Sc2GaN3 (P-3m1) by rev-vdW-DF2 -> electron effective mass m* 0.40 m0
BaPbSn₂O₆ (Pmm2, no. 25) by PBEsol -> theoretical energy gap 1.0 eV
VMoZn₆ (P4/mmm, no. 123), +0.8% biaxial strain in the (100) plane by PBE -> theoretical energy gap 0.0 eV
TiMoN₂ (P3̄m1, no. 164) by PBE -> average Fermi velocity 3.653 10⁵ m/s
Lu₂Fe₃Si₅ (Ibam, no. 72) by PET-OMat-S (machine-learned potential) -> volume per atom 14 Å³/atom
ordered Sn₀.₁₂₅Si₀.₈₇₅C (P3m1, no. 156), +2.25% shear strain between [11-20] and [0001] by PW91 -> theoretical energy gap 0.8 eV
InPS₄ (I4̄, no. 82), at 2 GPa by PBE -> hole effective mass mh* harmonically averaged over directions 0.804 m0
RbVCl3 (P63/mmc) by PBE -> max. atomic spin moment ms 2.605 μ_B [experiment: ordered moment 2.31 μB (for V, extrapolated to 0 K, by neutron scattering)]
KNbO₃ (Pm3̄m, no. 221), +1.5% biaxial strain in the (001) plane by AM05 -> ΔE vs. the undeformed cell 7.068 meV/atom, mean biaxial stress (tension positive) 6.290 GPa
CoPtGeSi (Pmn21) by SevenNet-0 (machine-learned potential) -> formation enthalpy -0.5 eV per atom
ordered Ge₀.₇₅Sn₀.₂₅ (P3m1, no. 156) by PBEsol -> min. optical phonon freq. at Γ (imag. as negative) 35.80 cm^-1
WS₂, 2D sheet, +3% uniaxial strain along a shortest lattice vector by MACE-MPA-0 (machine-learned potential) (remark: without LO-TO splitting) -> ω_max(Γ) 413 cm^-1
MgAl2HfO6 (R32) by LDA -> theoretical energy gap 3.9 eV
RuCo₂NiSi₈ (P2/m, no. 10) by PBEsol -> theoretical energy gap 0.0 eV
Cs₃ZnBr₅ (I4/mcm, no. 140), -3% biaxial strain in the (001) plane by HSE06@PBE -> theoretical direct gap Eg,dir 4.947 eV
ordered AuGa₀.₅Al₁.₅ (Pmmm, no. 47) by PW91 -> average DOS within approximately ±0.2 eV of the Fermi level 0.391 states/eV per atom
Cs₄Mn₃HgF₁₂ (R3̄m, no. 166) by PBE+U -> formation enthalpy -2.8 eV per atom
PtIr3GeSi3 (Pm), +2.4% uniaxial strain along [010], other dimensions held by WC -> average DOS within approximately ±0.2 eV of the Fermi level 0.302 states/eV per atom
Li₂HOI (Pnma, no. 62), +5.4% shear strain between [100] and [010] by PET-MAD-S 1.6+D3(BJ) (machine-learned potential) (remark: doubtful: it relaxed to a cell whose proportions differ from the given one's by over 8%) -> ΔE vs. the undeformed cell 0.415 meV/atom, shearing stress 0.199 GPa
NiCu4 (R-3m), +1.2% uniaxial strain along [0001] by WC -> average DOS within approximately ±0.2 eV of the Fermi level 0.471 states/eV per atom
NiCo₂SiGe (P3m1, no. 156), +2.25% shear strain between [11-20] and [0001] by PET-MAD-S 1.6 (machine-learned potential) -> ΔE vs. the undeformed cell 1.175 meV/atom, shearing stress 1.447 GPa
Pd₂Pt₃ (R3̄m, no. 166) by EAM (force field) -> min. optical phonon freq. at Γ (imag. as negative) 43.15 cm^-1
Mg2Zn3O5 (R3m), -0.75% biaxial strain in the (11-20) plane by PBEsol -> volume per atom 12 Å³/atom
Ge4Si (C2/m), +0.8% biaxial strain in the (100) plane by HSE06@PBE -> theoretical direct gap Eg,dir 0.653 eV [experiment: Si0.2Ge0.8 (hexagonal (lonsdaleite, 2H) random alloy, P63/mmc): band gap 0.57 eV (nanostructure, 4 K, photoluminescence)]